{"formula": "Ag3Sn4Se8", "sg": "C2/m, monoclinic", "xc": "DFT (r2SCAN)", "bulk modulus B [GPa]": 55}
{"formula": "Ag8Zn4Sc3MoF28(010) surface", "sg": "Pm, monoclinic", "xc": "DFT (r2SCAN)", "surface energy per unit area [J/m2]": 0.56}
{"formula": "Rb2TiTeO6", "sg": "Fm-3m, cubic", "xc": "DFT (r2SCAN)", "volumetric mass density [g/cm³]": 5.88, "ΔE vs. competing phases [meV atom⁻¹]": 117, "cohesive energy Ec [eV per atom]": 4.52}
{"formula": "InGa3N4(111) surface", "sg": "P-43m, cubic", "xc": "DFT (r2SCAN)", "remark": "may be polar", "surface energy per unit area [J/m2]": 2.31}
{"formula": "B20 MnSi", "sg": "P213", "xc": "DFT (r2SCAN)", "cell volume per atom [Å³ per atom]": 11.8, "experiment": "volume 11.82 Å³/atom (diffraction)"}
{"formula": "inverse spinel nickel ferrite", "sg": "Imma, orthorhombic", "xc": "hybrid DFT (HSE06)", "calculated band-gap energy [eV]": 2.52}
{"formula": "SrZnGe", "sg": "P63/mmc", "case": "(0001) surface", "xc": "DFT (r2SCAN)", "surface energy per unit area [J/m2]": 0.96}
{"formula": "YPd8(301) surface", "sg": "I4/mmm, tetragonal", "xc": "DFT (r2SCAN)", "Ead (intact H2S, r2SCAN) [eV]": -0.79}
{"formula": "HfVO4(001) surface", "sg": "C2/m, monoclinic", "xc": "DFT (r2SCAN)", "IP [eV]": 5.62}
{"formula": "ZrGeTe3", "sg": "Pnma", "xc": "DFT (r2SCAN)", "bulk modulus B [GPa]": 15}
{"formula": "orthorhombic bismuth metasilicate(310) surface", "sg": "Cmc21, orthorhombic", "xc": "HSE06, as a correction to r2SCAN+rVV10", "E_vac − E_VBM (HSE06) [eV]": 7.31, "HSE06 electron affinity [eV]": 3.27}
{"formula": "ZrTi4N6", "sg": "Cmcm, orthorhombic", "case": "silicon interstitial", "xc": "DFT (r2SCAN)", "Si–host binding energy for a single guest atom [eV]": -0.44, "relaxation volume of one Si interstitial [Å3]": 9.9, "M_tot(host cell + one Si atom) − M_tot(host cell) [Bohr magnetons]": 0.00}
{"formula": "YCu3S3", "sg": "R-3, rhombohedral", "xc": "DFT (r2SCAN)", "magnetization M [μB/atom]": 0.00}
{"formula": "UPd2Ge2", "sg": "I4/mmm, tetragonal", "xc": "DFT (r2SCAN)", "ΔEf [eV per atom]": -0.60}
{"formula": "Bi2O2Te", "sg": "I4/mmm", "xc": "QSGW", "calculated band-gap energy [eV]": 0.51}
{"formula": "Fe2CoPt4Cu", "sg": "P4mm", "xc": "DFT (r2SCAN)", "cell volume per atom [Å³ per atom]": 13.7}
{"formula": "wurtzite magnesium selenide", "case": "interstitial magnesium", "xc": "the study of a defect in DD-RSH-CAM (with r2SCAN+rVV10's lattice and size correction)", "DD-RSH-CAM donor ionization energy [eV]": 0.65, "distance of the deepest charge transition level from the closer band edge, calculated with DD-RSH-CAM [eV]": 1.02}
{"formula": "ZnBe2S3", "sg": "Cc", "case": "(101) surface", "xc": "DFT (r2SCAN)", "surface energy per unit area [J/m2]": 0.62}
{"formula": "alpha-MoO3", "sg": "Pnma", "case": "scheme: MBD-FI, parts: layers", "xc": "HSE06 without dispersion (on r2SCAN+D4's structures)", "exfoliation energy E_exf at the HSE06 level with no vdW term [meV/Å^2]": -5.5}
{"formula": "magnesium oxide", "sg": "Fm-3m, cubic", "xc": "DFT (r2SCAN)", "elongation of the Wulff polyhedron": 1, "flatness of the minimum-surface-energy crystal shape": 1, "relative area of the most exposed facet family in the Wulff construction [%]": 100, "mean surface energy of the equilibrium morphology [J/m2]": 1.11, "energy of formation for a particle 5 nanometres in size [eV per atom]": -2.906, "Wulff shape sphericity Ψ": 0.806, "experiment": "surface energy 1.2 J/m² (single crystal, solid-vapour)"}
{"formula": "Hf3SnO8", "sg": "P2", "xc": "r2SCAN, of the electrons alone, at long wavelengths", "n_max − n_min": 0.068, "index of refraction (n)": 2.078}
{"formula": "Cd3Te2S", "sg": "Imm2", "case": "neutral S vacancy, S-rich", "xc": "r2SCAN+rVV10", "energy of formation [eV]": 2.75}
{"formula": "tetragonal TlInSe2", "sg": "I4/mcm", "case": "(110) surface", "xc": "DFT (r2SCAN)", "IP [eV]": 4.75}
{"formula": "Ag2MgSiS4", "sg": "I-42m, tetragonal", "xc": "DFT (r2SCAN)", "CB to CB+1 separation ΔE at the CBM k-point [eV]": 1.38, "closest approach in energy of the top valence band to the next lower band around the VBM [eV]": 0.00, "effective hole mass mh* along the direction of smallest mass [m_e]": 0.97, "largest principal effective mass of holes [m_e]": 29.58, "energy separation between the VBM and the opposite-spin valence band edge [eV]": 0.00, "splitting between the top two valence bands at the VBM [eV]": 0.52}
{"formula": "Ba3InN", "sg": "Pm-3m, cubic", "case": "spin polarization neglected", "xc": "DFT (r2SCAN)", "cell volume per atom [Å³ per atom]": 34.7}
{"formula": "Pd3Te2", "sg": "Cmcm, orthorhombic", "xc": "revTPSS", "cell volume per atom [Å³ per atom]": 19.1}
{"formula": "Sc5Ga3(112) surface", "sg": "I4/mcm, tetragonal", "xc": "r2SCAN+rVV10", "vacuum work function [eV]": 3.16}
{"formula": "GdPd2Si2", "sg": "I4/mmm, tetragonal", "xc": "DFT (r2SCAN)", "ΔEf [eV per atom]": -0.95}
{"formula": "β-yttrium disilicate", "xc": "DFT (r2SCAN)", "hole polaron level above the VBM [eV]": 2.56, "hole self-trapping energy [eV]": 0.956}
{"formula": "Ta2Te3", "sg": "C2/m", "xc": "DFT (LDA)", "bulk modulus B [GPa]": 47}
{"formula": "LiPdBi2", "sg": "P-3m1", "xc": "r2SCAN+rVV10", "G [GPa]": 17, "elastic modulus (E) [GPa]": 47}
{"formula": "Sc5O7", "sg": "C2/m", "xc": "DFT (r2SCAN)", "bulk modulus B [GPa]": 158}